Simulation summary

Calculations on PbGeC2 (P-4m2) (-2% uniaxial strain along [110]) with PET-OMat-S (machine-learned potential) yield a min. optical phonon freq. at Γ (imag. as negative) of 129.8 cm^-1.
Calculations on Ga₂AlAs₂Sb (#156) (+1.5% uniaxial strain along [11-20], other dimensions held) with r2SCAN yield a min. optical phonon freq. at Γ (imag. as negative) of 50.56 cm^-1.
Calculations on CuAu-ordered In₀.₅Ga₀.₅Sb (#115) (+0.8% uniaxial strain along [100]) with PBEsol yield a min. optical phonon freq. at Γ (imag. as negative) of 42.12 cm^-1.
Calculations on antiperovskite La₃InN (#221) (-3% biaxial strain in the (001) plane, other dimensions held) with MACE-MPA-0 (machine-learned potential) yield a min. optical phonon freq. at Γ (imag. as negative) of 37.31 cm^-1.
With GFN1-xTB (tight binding), we obtain for Sn₂PbSi₅ (#35) a min. optical phonon freq. at Γ (imag. as negative) of 37.15 cm^-1.
With PET-OMAD-S (machine-learned potential), we obtain for NaTlSb₂Se₄ (#12) a min. optical phonon freq. at Γ (imag. as negative) of 46.78 cm^-1.
With PBEsol, we obtain for Ba₃Bi₂O₆ (#139) a min. optical phonon freq. at Γ (imag. as negative) of 24.00 cm^-1.
Calculations on TiCu (P-6m2) with vdW-DF-cx yield a min. optical phonon freq. at Γ (imag. as negative) of 111.6 cm^-1.
Calculations on KFeTe₂ (#15) with PET-OMat-S (machine-learned potential) yield a min. optical phonon freq. at Γ (imag. as negative) of 34.00 cm^-1.
Calculations on Cs2GeCl6 (Fm-3m) (-1.5% biaxial strain in the (001) plane) with PBEsol yield a min. optical phonon freq. at Γ (imag. as negative) of 49.65 cm^-1, a ⟨ε_∞⟩ of 3.042 and a direction-averaged n(0) of 1.744. In experiments on unstrained Cs2GeCl6 (I1_1, Fm-3m), the refractive index is 1.68 (at 589 nm).
With PBEsol, we obtain for ScInAlN₃ (#107) a min. optical phonon freq. at Γ (imag. as negative) of -92.81 cm^-1.
Calculations on PbSnI₄ (#166) with LDA yield a min. optical phonon freq. at Γ (imag. as negative) of 20.02 cm^-1.
With MACE-MPA-0 (machine-learned potential), we obtain for ErCoAgB₂ (#119) a min. optical phonon freq. at Γ (imag. as negative) of 66.48 cm^-1.
Calculations on NiCo2S4 (C2/m) with PET-OMat-S (machine-learned potential) yield a min. optical phonon freq. at Γ (imag. as negative) of 123.4 cm^-1.
Calculations on TiMoAl (#156) with PBE yield a min. optical phonon freq. at Γ (imag. as negative) of -56.23 cm^-1.
Calculations on Sr₂CaO₃ (#164) with SevenNet-0 (machine-learned potential) yield a min. optical phonon freq. at Γ (imag. as negative) of 91.48 cm^-1.
With MACE-MPA-0 (machine-learned potential), we obtain for HfGeSi₂N₄O₂ (#1) a min. optical phonon freq. at Γ (imag. as negative) of 98.89 cm^-1.
With PBEsol, we obtain for zinc-blende BeSe (#216) (-1.2% uniaxial strain along [111]) a min. optical phonon freq. at Γ (imag. as negative) of 513.5 cm^-1, a ⟨ε_∞⟩ of 6.135, a direction-averaged n(0) of 2.477 and a birefringence (n_e − n_o) of -0.010. As measured, unstrained BeSe (F-43m) has an electronic permittivity of 6.1.
With PBE, we obtain for CsKTeCl₆ (#216) a min. optical phonon freq. at Γ (imag. as negative) of -27.99 cm^-1.
Calculations on HfSi3C4 (P3m1) with GFN1-xTB (tight binding) yield a min. optical phonon freq. at Γ (imag. as negative) of 64.16 cm^-1.
Calculations on K₂HF (#123) (+2% biaxial strain in the (110) plane) with PBEsol yield a min. optical phonon freq. at Γ (imag. as negative) of 88.34 cm^-1, a ⟨ε_∞⟩ of 2.383 and a direction-averaged n(0) of 1.544.
Calculations on cubic CaF₂ with PBE yield a min. optical phonon freq. at Γ (imag. as negative) of 233.6 cm^-1, a ⟨ε_∞⟩ of 2.254, a direction-averaged n(0) of 1.501 and a birefringence (n_e − n_o) of 0.000. Experiment gives it an electronic permittivity of 2.06 and a refractive index of 1.434 (fluorite, visible light). Experiment gives CaF2 (Fm-3m) a size of the birefringence of 0.0025 (evaporated film, from columnar microstructure, optic axis normal to film).
Calculations on HfGeO₄ (#119) with SevenNet-l3i5 (machine-learned potential) yield a min. optical phonon freq. at Γ (imag. as negative) of 126.3 cm^-1.
Calculations on InTe (#194) (-3.6% biaxial strain in the (0001) plane) with PET-MAD-S 1.6+D3(BJ) (machine-learned potential) yield a min. optical phonon freq. at Γ (imag. as negative) of 16.20 cm^-1.
With PBEsol, we obtain for cubic SrTiO₃ (#221) (remark: doubtful) a min. optical phonon freq. at Γ (imag. as negative) of -79.05 cm^-1.
Calculations on Fe3Pt5 (Pm) with MACE-MPA-0 (machine-learned potential) yield a min. optical phonon freq. at Γ (imag. as negative) of 47.08 cm^-1.
With PBE+D3(BJ), we obtain for ZrSSe (#156) (-2.4% uniaxial strain along [11-20]) a min. optical phonon freq. at Γ (imag. as negative) of 111.0 cm^-1.
Calculations on HfZrCN (#123) with r2SCAN yield a min. optical phonon freq. at Γ (imag. as negative) of 184.8 cm^-1.
Calculations on CaTiO3 (P4mm) with PBE yield a min. optical phonon freq. at Γ (imag. as negative) of 139.3 cm^-1.
Calculations on PbHgSSe (#123) with PBEsol yield a min. optical phonon freq. at Γ (imag. as negative) of -30.64 cm^-1.
With r2SCAN+D3(BJ), we obtain for ZnCdGaSc₃O₈ (#160) a min. optical phonon freq. at Γ (imag. as negative) of 114.5 cm^-1.
With SevenNet-l3i5 (machine-learned potential), we obtain for CoPdSbAs (#25) a min. optical phonon freq. at Γ (imag. as negative) of -33.58 cm^-1.